crystal & space group & case & theory & remark & result & measured \\
\hline
Fe4 La1 P12 & Im-3 & As_P center, site fraction 1/24 & r²SCAN & doubtful & mean density of states in a window of roughly ±0.4 eV centred on EF 0.300 states/eV per atom & - \\
Br1 N1 Zr1 & - & P_N center in a sheet, site fraction 1/8 & LDA & doubtful & conduction band minimum below the vacuum level 5.01 eV & - \\
HfNi & - & (001) film, about 10 Å thick, with Ti for the outermost Hf & PBE & - & mean density of states in a window of roughly ±0.2 eV centred on EF 0.966 states/eV per atom & - \\
Ge1 N4 Si2 & P2_1/m & (010)-oriented surface, thickness t = 7.4 Å & HSE06@PBE & - & conduction band minimum below the vacuum level 4.38 eV & - \\
Zn4Te3S & P-43m & neutral Zn vacancy, 32-atom cell & PBEsol & doubtful: the moment doesn't fit the electron count, so bands are partly filled on this k-mesh & total magnetic moment per cell 0.880 Bohr magnetons; largest atomic spin magnetic moment 0.089 Bohr magnetons & - \\
wurtzite CdSe & P6_3mc & - & PET-OMat-S (machine-learned potential) & - & average volume per atom 29.9 Å^3/atom & volume = 28.05 Å³/atom (diffraction) \\
Ge2 Pb1 Si1 & P-4m2 & - & PET-MAD-S 1.6 (machine-learned potential) & - & average volume per atom 26.3 Å^3/atom & - \\
As4 B2 Ga3 Sb1 & R3m & (11-20)-oriented surface, thickness t = 3.9 Å & AM05 & - & ionisation energy 5.13 eV & - \\
Al1 In1 S3 & P6_3/mmc & neutral V_In center, 30-atom cell, chemical potentials of the pure elements & PET-OMat-S (machine-learned potential) & - & formation energy 4.68 eV & - \\
C40 WSi2 & - & (0001)-oriented surface, thickness t = 6.6 Å & r²SCAN & doubtful: it includes the strain energy of another functional's geometry & surface formation energy 2.10 J/m^2 & - \\
Ga2 Se1 Te1 & P-3m1 & 2D slab, 2L & vdW-DF-cx & - & conduction band minimum below the vacuum level 3.87 eV & - \\
Ag1 Cu1 S1 & Cmcm & - & PBEsol & - & formation energy per atom -0.11 eV/atom & - \\
Ge1 Pb1 S1 Se1 & Pmn2_1 & (100)-oriented surface, thickness t = 4.1 Å & PBEsol & - & ionisation energy 4.76 eV & - \\
alpha-PbO2-type GeO2 & - & (100)-oriented surface, thickness t = 4.3 Å & PBEsol & - & ionisation energy 8.18 eV & - \\
O4 Ti1 Zr1 & I-4m2 & (100)-oriented surface, thickness t = 5.9 Å & PBE & - & calculated bandgap 2.59 eV & bulk O4 Ti1 Zr1 (alloy, Pbcn): band gap = 3.65 eV (diffuse reflectance at room temperature) \\
Ag2 O3 & Fdd2 & (010)-oriented surface, thickness t = 9.7 Å & PBE & - & avg. NN distance rNN 1.989 Å; geometric slab thickness excluding atomic radii 8.456 Å; shortest interatomic distance d_min 1.963 Å & - \\